DFT results

When CaHg$_{3}$F$_{8}$ (Pm$\bar{3}$m) is calculated with mBJ, the theoretical band gap E$_{g}$ is 4.4 eV.
When LuH2I (R-3m) is calculated with optB88-vdW, the wavenumber of the lowest-lying optical phonon at the Brillouin zone centre (negative if imaginary) is 57.94 cm^-1.
When solid hydrogen peroxide (HO) (+1.6% (110) biaxial strain) is calculated with HSE06+D3, the average volume per atom is 8 Å³ per atom. As measured, unstrained HO (P41212) has a volume of 8.24 Å³/atom (diffraction).
We ran TASK on KIBr$_{2}$ (R$\bar{3}$m) and found that its theoretical band gap E$_{g}$ is 2.6 eV.
We ran PET-MAD-S 1.6 (machine-learned potential) on cubic RbZnF$_{3}$ and found that its average volume per atom is 14 Å³ per atom. Experimentally, RbZnF3 (P63/mmc) has a volume of 14.50 Å³/atom (diffraction).
When LaSc$_{2}$LuO$_{6}$ (P3m1) (lattice fixed to that of LaY$_{2}$LuO$_{6}$) is calculated with HSE06+BSE, the index of refraction at 589 nm (excitons included) is 2.140.
We ran hybrid DFT (HSE06) on PbSnSeTe (Amm2) (+2% (010) biaxial strain) and found that its theoretical minimum direct energy gap is 0.882 eV.
We ran MACE-MPA-0 (machine-learned potential) on B2 MnPd (Pm$\bar{3}$m) (+5.4% [110]/[001] shear strain) (remark: not the ground state) and found that its strain energy is 12.39 meV/atom and its shear stress component is 4.846 GPa.
We ran hybrid DFT (HSE06) on stannite-type Cu$_{2}$CdSnTe$_{4}$ (+1.6% axial strain in the [001] direction) and found that its average volume per atom is 31 Å³ per atom.
When Al2AsGaInSb3 (Cm, no. 8) is calculated with DFT (LDA), the average volume per atom is 28 Å³ per atom.
We ran hybrid DFT (HSE06) on Rh$_{3}$Co (Pm$\bar{3}$m) and found that its net magnetic moment μ is 1.0 Bohr magnetons per atom.
When cubic ReO$_{3}$ (Pm$\bar{3}$m) is calculated with hybrid DFT (HSE06), the DOS within ~0.2 eV of E$_{F}$ is 0.181 states/eV per atom and the mean magnitude of the group velocity on the Fermi surface is 10.53 10⁵ m/s.
When Hf3TaC4 (Cmmm) is calculated with DFT (r2SCAN), the formation energy from the elements is -1.1 eV per atom.
When LuSc3O6 (R3) (on the lattice of LaSc3O6) is calculated with DFT (r2SCAN) (remark: without LO-TO splitting), the ω$_{max}$(Γ) is 600 cm^-1.
When CsMgZnBO$_{3}$Br$_{2}$ (R3) is calculated with LDA+U, the theoretical band gap E$_{g}$ is 4.2 eV.
When Mo6PtAg (Pm-3) is calculated with DFT (LDA), the average volume per atom is 15 Å³ per atom.
We ran DFT (PBEsol) on Mg3CdTe4 (P-43m) (remark: without LO-TO splitting) and found that its ω$_{max}$(Γ) is 267 cm^-1.
When As2NbP2W (Cm, no. 8) is calculated with AM05, the theoretical band gap E$_{g}$ is 0.0 eV.
We ran MS0 on K2LiBi (Cmcm) and found that its average volume per atom is 37 Å³ per atom.
When WRu2Ni (P4/mmm) is calculated with PBEsol+DMFT, the largest long-lived d-shell local moment in the paramagnetic state is 0.088 Bohr magnetons, the max. d-shell μ$_{inst}$ is 1.527 Bohr magnetons and the quasiparticle mass enhancement factor m*/m$_{b}$ is 1.214.
We ran DFT (r2SCAN) on Ga$_{6}$P$_{2}$As$_{3}$Sb (P$\bar{4}$m2) (+2% (001) biaxial strain) and found that its average volume per atom is 23 Å³ per atom.
We ran hybrid DFT (HSE06) on Cu$_{2}$ZnSiS$_{2}$Te$_{2}$ (C2) (-1.5% (001) biaxial strain) and found that its a-axis length is 12.30 Å, its lattice constant b is 5.543 Å, its c lattice constant is 5.672 Å, its calculated density is 5.117 g/cm^3, its average nearest-neighbor distance is 2.314 Å and its distance from silicon to the closest atom in its first coordination shell is 2.160 Å.
When Cu2NiO2 (P-3m1) is calculated with hybrid DFT (HSE06), the DOS within ~0.2 eV of E$_{F}$ is 0.269 states/eV per atom, the spin polarization P close to the Fermi level is 79.94 % and the highest spin magnetic moment among all atomic sites is 1.660 Bohr magnetons.
When KRbAuBr$_{3}$I (Pm) is calculated with optB88-vdW, the average volume per atom is 37 Å³ per atom.